{"compound": "NaSrHgBi", "space_group": "F-43m, no. 216", "system": "biaxially strained by -4.5% in the (001) plane, cell otherwise fixed", "method": "PBEsol+D3(BJ)", "remark": "doubtful: the gap is so narrow that the bands may be inverted", "electron band mass [mₑ]": 0.22}
{"compound": "FeSi-type RuSi", "space_group": "P2_13, no. 198", "system": "(111) in-plane biaxial strain of +0.75%", "experiment": "unstrained RuSi (P213): band gap = 0.31 eV (activated resistivity)", "method": "MN15-L", "theoretical smallest direct gap [eV]": 0.428}
{"compound": "Rb2UO4", "space_group": "I4/mmm", "experiment": "formation enthalpy = -1922.7 kJ/mol (298.15 K, solution calorimetry)", "method": "SevenNet-0 (machine-learned potential)", "formation enthalpy [eV/atom]": -2.70}
{"compound": "Sr3CoNbO7", "space_group": "Aea2, no. 41", "method": "r2SCAN", "total magnetic moment per atom [Bohr magnetons per atom]": 0.00}
{"compound": "TiNiAl4", "space_group": "F222", "method": "r2SCAN", "density [g/cm3]": 4.014, "average nearest-neighbour interatomic distance [Å]": 2.635, "unit-cell parameter a [Å]": 4.864, "lattice parameter b [Å]": 8.121, "c-axis lattice parameter [Å]": 8.986, "average distance from the Al site to its first coordination shell [Å]": 2.802}
{"compound": "MnPtAl", "space_group": "P6_3/mmc, no. 194", "method": "r2SCAN", "B_0 [GPa]": 155}
{"compound": "V7Ge", "space_group": "Pm-3, no. 200", "method": "PET-OMat-S (machine-learned potential)", "formation enthalpy [eV/atom]": -0.17}
{"compound": "MoMn3Se4", "space_group": "P-43m, no. 215", "method": "MACE-MPA-0 (machine-learned potential)", "formation enthalpy [eV/atom]": -0.32}